Compound	Space group	System	Theory	Remark	Result	experiment
Bi2Si3O9	P6_3/m	under 4 GPa	GW (G₀W₀@HSE06)	-	theoretical energy band gap 5.96 eV	-
Ni2MnSb	P4/mmm	-	PET-OMat-S (machine-learned potential)	-	mean atomic volume 14.4 Å³/atom	Ni2MnSb (Fm-3m): volume = 13.50 Å³/atom (diffraction)
Fe5B2	C2/c	-	SevenNet-l3i5 (machine-learned potential)	-	bulk modulus K 189 GPa	-
LaRe2B2	I4/mmm	-	r2SCAN meta-GGA	-	DOS within ~0.2 eV of EF 0.435 states/eV per atom	-
FePS	P21/c	-	DFT-LDA	-	mean atomic volume 12.5 Å³/atom	-
MnNiSi	P63/mmc	at 6 GPa	HISS	-	theoretical energy band gap 0.00 eV	-
CdI3	C2	under biaxial strain of +2.4% in the (100) plane	r2SCAN meta-GGA	-	unit-cell parameter a 13.14 Å; lattice constant b 7.097 Å; unit-cell edge length c 9.537 Å; volumetric mass density 4.300 g/cm^3; average nearest-neighbor distance 2.839 Å; min. I–1NN distance 2.821 Å	-
WCo3	Pm-3n	↑↓↑↓ spin stacking of (111) planes	DFT (PBEsol)	doubtful: the cells may differ in a second way, such as a distortion that only some of them made, so their differences needn't come from the stated change	total energy with respect to the ferromagnetically initialised solution -41.38 meV per Co atom	-
Li3CuI4	Amm2	-	r2SCAN meta-GGA	-	directional harmonic mean hole mass ⟨1/mh*⟩⁻¹ 1.152 m_e	-
RhCu4Al5	C2/m	-	DFT-LDA	doubtful: it includes the strain energy of another functional's geometry	formation energy -0.38 eV/atom	-
C2H14F4O5SeZr	P-1	-	SevenNet-0+D3(BJ) (machine-learned potential)	-	formation energy -1.30 eV/atom	-
bismuth antimonide	R3m	-	DFT (PBEsol)	-	mean atomic volume 32.2 Å³/atom	-
Zr6O3N	R32	ordering with R32 symmetry, 0% of pairs unlike	r2SCAN meta-GGA	-	mean atomic volume 14.4 Å³/atom	-
LiVOsSn	F-43m	-	MS0	-	theoretical minimum direct energy gap 0.958 eV	-
ordered SnPbSe0.5Te1.5	Cmmm	under 3 GPa	HSE06 hybrid DFT	-	theoretical energy band gap 0.00 eV	-
Sr2VNbO6	C2/m	FM spin arrangement	vdW-DF	doubtful	formation energy -3.14 eV/atom	-
TiPt2S6	R-3	under 1.5 GPa	r2SCAN+D3(BJ)	-	theoretical energy band gap 0.81 eV	-
CaMgPF	P4/nmm	-	DFT-LDA	-	electron effective mass m* 0.37 m_e	-
VPtS4	P-3m1	-	r2SCAN+rVV10	-	net spin moment 0.17 μ_B/atom	-
Sc3Sb2Te	P-3m1	lattice parameters set to Y3Sb2Te values	HSE06 hybrid DFT	-	bulk modulus K 34 GPa	-
InAlPBi	P3m1	-	DFT (PBEsol)	-	mean atomic volume 28.4 Å³/atom	-
Ti3Zr2SSe9	P3m1	on the lattice of Hf3Zr2SSe9	HSE06+D3(BJ)	-	theoretical energy band gap 0.73 eV	-
IrTeBr	P3m1	-	DFT-LDA	-	c33 24.09 GPa; c44 13.71 GPa; Hill-averaged Poisson ratio 0.270	-
PdCo2Sn4	C2/m	-	r2SCAN meta-GGA	-	min. Sn–1NN distance 2.600 Å; distance from Sn to its farthest first-shell neighbor 3.228 Å	-